formula; space group; case; method; remark; result; measured
CdZn4S5; R3m, rhombohedral; -; r2SCAN+SOC; -; cell volume per atom 21 Å³ per atom; -
ZnSiN2; I-42d, tetragonal; -; HISS; -; lowest Γ-point phonon frequency excluding acoustic modes (imaginary reported as negative) 197.1 cm-1; -
Ba2LiO2Br; R-3m, rhombohedral; -; DFT-HSE06; -; calculated VBM–CBM gap 4.2 eV; -
Zn2SnSe4; I-4, tetragonal; under 1.5 GPa; DFT-r2SCAN; -; "lattice constant a 5.564 angstrom; c-axis length 11.20 angstrom; density 5.416 g/cc; mean nearest-neighbour distance 2.462 angstrom; minimum distance from Sn to its nearest neighbors 2.541 angstrom; longest Sn–neighbour distance in the first coordination sphere 2.541 angstrom"; -
MgCd3S4; R3m, rhombohedral; (10-10) biaxial strain, ε = -4.5%; DFT-r2SCAN; -; "strain energy Es 25.53 meV/atom; mean in-plane stress σ∥ (positive = tensile) -3.632 GPa"; -
PtPd2Mg; P4/mmm, tetragonal; -; DFT-PBEsol; -; "mean density of states in a window of roughly ±0.2 eV centred on EF 0.959 states/eV per atom; Fermi velocity averaged over the Fermi surface 3.526 10⁵ m/s; arithmetic mean of the Voigt and Reuss shear moduli 59.97 GPa; Hill Young's modulus EH 161.1 GPa; elastic tensor component C11 215.5 GPa; elastic tensor component C12 139.8 GPa"; -
Sb2O3; P21/c, monoclinic; ε_biax = -3.6% in the (010) plane, all other strains zero; PET-OMat-S+D3(BJ) (machine-learned potential); without LO-TO splitting; highest phonon wavenumber at q = 0 (without LO–TO splitting) 610 cm-1; unstrained Sb2O3 (Pccn): highest zone-centre phonon = 683.3 cm⁻¹ (powder, Raman)
Zr2Ga; P63/mmc, hexagonal; -; vdW-DF-cx; -; mean density of states in a window of roughly ±0.2 eV centred on EF 0.942 states/eV per atom; -
Ca2CdWO6; R3; -; DFT-r2SCAN; -; "lowest Γ-point phonon frequency excluding acoustic modes (imaginary reported as negative) 123.9 cm-1; mean high-frequency relative permittivity 4.289; static refractive index n(0) averaged over directions 2.071; Δn (ne − no) -0.033"; -
Sr3GeO5; P-43m, cubic; under 10 GPa; DFT (LDA); -; cell volume per atom 15 Å³ per atom; -
TaVMo2; C2/m, monoclinic; -; DFT-HSE06; without LO-TO splitting; highest phonon wavenumber at q = 0 (without LO–TO splitting) 279 cm-1; -
AgNaSn2I6; R3; -; DFT-PBEsol; -; ΔHf -0.7 eV/atom; -
NaNbOCl4; C2; -; DD-r2SCANH+SOC; -; calculated VBM–CBM gap 4.7 eV; -
CaAuSb; P63mc, hexagonal; -; DFT-PBEsol; -; lowest Γ-point phonon frequency excluding acoustic modes (imaginary reported as negative) 51.62 cm-1; -
Ba2Au2SnAs; P-6m2, hexagonal; -; AM05; -; cell volume per atom 29 Å³ per atom; -
BaSrIn4O8; P-31m; -; DFT-HSE06; -; calculated smallest direct gap 2.796 eV; -